{"formula": "Pb4SnS4Te", "sg": "R3m", "case": "+4.5% uniaxial deformation along [010]", "xc": "DFT-LDA", "strain energy [meV/atom]": 10.15, "σ (uniaxial, tension positive) [GPa]": 2.810}
{"formula": "PbIn", "sg": "R-3m", "xc": "MS2", "atomic volume [Å3/atom]": 28}
{"formula": "nickel diselenide (NiSe2)", "sg": "Pa-3", "case": "(111) in-plane biaxial strain of -3%", "xc": "DFT-LDA", "DOS within ~0.4 eV of EF [states/eV per atom]": 0.574}
{"formula": "MnCoSSe", "case": "sheet", "xc": "r2SCAN meta-GGA", "remark": "doubtful", "vacuum work function [eV]": 4.6}
{"formula": "NbWS2Te2", "sg": "P-6m2", "xc": "PBE+D3(BJ)", "atomic volume [Å3/atom]": 21}
{"formula": "tetragonal molybdenum disilicide", "case": "(110) in-plane biaxial strain of +1.5%", "expt.": "unstrained MoSi2 (I4/mmm): highest zone-centre phonon = 440 cm⁻¹ (Raman scattering)", "xc": "MACE-MPA-0 (machine-learned potential)", "remark": "without LO-TO splitting", "top zone-centre optical mode [cm-1]": 375}
{"formula": "Ba2SbTaO6", "sg": "Fm-3m", "xc": "DFT-LDA", "bulk modulus [GPa]": 153}
{"formula": "KLiTaNbO6", "sg": "R3", "xc": "vdW-DF-cx", "computed bandgap [eV]": 2.7}